Calculated properties

With r²SCAN, we obtain for chalcopyrite ZnGeAs2 in I-42d a net spin moment of 0.0 μB/atom. Calculations on monoclinic Si7C7H9 in No. 12 with HSE06 yield a calculated Eg^dir of 4.04 eV. With r2SCAN+rVV10, we obtain for the (20-1) surface of CuCdZnTe3 in C2/m a surface formation energy of 0.3 J/m2. With r²SCAN, we obtain for tetragonal TcPt4 in No. 87 a volume per atom of 15 A^3/atom. Calculations on monoclinic Co24OsPt23 in No. 8 with r²SCAN yield a net spin moment of 1.2 μB/atom. With r2SCAN+rVV10, we obtain for chalcopyrite-ordered GaSb0.5As0.5 a volume per atom of 25 A^3/atom. Calculations on a pyrochlore gadolinium titanate(111) slab with r²SCAN (remark: may be polar) yield a surface formation energy of 1.4 J/m2. Calculations on LiP3 in Pmn21 with r2SCAN+rVV10 yield a calculated Eg^dir of 1.40 eV. Calculations on Rb2PdH4 in P42/mnm with r²SCAN yield a volume per atom of 21 A^3/atom. In the lab, Rb2PdH4 (P42/mnm) shows a volume of 20.60 Å³/atom (diffraction). With r2SCAN+rVV10, we obtain for orthorhombic Mg8SbTe6I in No. 31 a net spin moment of 0.0 μB/atom. Calculations on hexagonal LiSiB in No. 186 with r²SCAN yield a net spin moment of 0.0 μB/atom. With r2SCAN+rVV10, we obtain for In4SnTe4 in I-43m a volume per atom of 38 A^3/atom. Calculations on tetragonal Ta6W5Pb2 in No. 139 with r²SCAN yield a net spin moment of 0.0 μB/atom. With the study of doping limits (r2SCAN+rVV10, against HSE06's band edges), we obtain for orthorhombic BaRh2Se4 in No. 59 a p-type pinning level E_pin − E_VBM of -0.18 eV and an EC − EF at the n-type doping limit of 0.57 eV. With r²SCAN, we obtain for monoclinic V2W4O17 in No. 12 an elongation of the equilibrium morphology of 1.63, an equilibrium morphology flatness of 1.51, an area fraction of the dominant facet family in the Wulff shape of 50 %, a weighted surface energy γ̄ (Wulff shape) of 0.43 J/m2, a formation energy of a 5 nm nanoparticle of -2.262 eV/atom and a particle sphericity from the Wulff construction of 0.77. Calculations on KMg4P3 in R-3m with r²SCAN yield a net spin moment of 0.0 μB/atom. Calculations on a monoclinic AgPd7O12(101) slab in No. 10 with r²SCAN yield a surface formation energy of 1.3 J/m2. Calculations on rhombohedral Li6Ba2MgO6 in No. 148 with r²SCAN yield a rigidity modulus of 41 GPa and a Young modulus of 104 GPa. Calculations on Mn2WSi in Fm-3m with r²SCAN yield a formation energy of -0.1 eV/atom. Calculations on a trigonal CsLuZn2Te4(01-12) slab in No. 164 with HSE06, as a correction to r2SCAN+rVV10 yield an IP_HSE06 of 4.57 eV and a depth of the HSE06 conduction band edge below the vacuum level at the most stable surface of 2.81 eV. Calculations on Pb2Sc8N7 in P63/mmc with r2SCAN+rVV10 yield a volume per atom of 14 A^3/atom. With HSE06, we obtain for LiPaO3 in C2221 a calculated Eg^dir of 3.75 eV. Calculations on rhombohedral Ca2Sc2O5 in No. 166 with HSE06 yield a calculated E_gap of 5.0 eV. Calculations on orthorhombic Cu2NiGe in No. 59 with r²SCAN yield a volume per atom of 12 A^3/atom. Calculations on the (010) surface of orthorhombic CsSnBr3 in Pnma with r2SCAN+rVV10 yield a surface formation energy of 0.2 J/m2. Calculations on monoclinic KNa3GeNb2TeO12 in No. 12 with r²SCAN yield a volume per atom of 13 A^3/atom. With the study of a molecule's splitting in DFT (r2SCAN, on a path from the gas that only a learned potential relaxed), we obtain for a cubic RhPdZnIn(110) slab in No. 216 (remark: on (110)) a kinetic barrier to dissociative adsorption of H2 gas with the r2SCAN meta-GGA of 0 eV. Calculations on interstitial H in Sc2AlSi2 in P4/mbm with r²SCAN yield an interstitial hydrogen binding energy of -0.30 eV, a lattice volume expansion due to a single hydrogen interstitial of 0.1 Å³ and a change in total magnetic moment of the cell on adding one H atom of 0.00 Bohr magnetons. Calculations on Ca2YTh3Sb6 in C2/c with r²SCAN yield an average vacancy-set energy of 2.48 eV. Calculations on orthorhombic Rb7Al6Si6 in No. 69 with r2SCAN+rVV10 yield a ρ of 2.04 g/cm³, an energy relative to the most stable decomposition products of 37 meV per atom, an E_coh of 3.09 eV/atom and a DOS at the Fermi level of 0.27 per eV per atom. Calculations on monoclinic Mg7Cd8SnSi16P32 in No. 3 (nonmagnetic calculation) with r2SCANh yield a formation energy of -0.4 eV/atom. With r²SCAN, we obtain for hexagonal Ta2GeC in No. 194 a net spin moment of 0.0 μB/atom.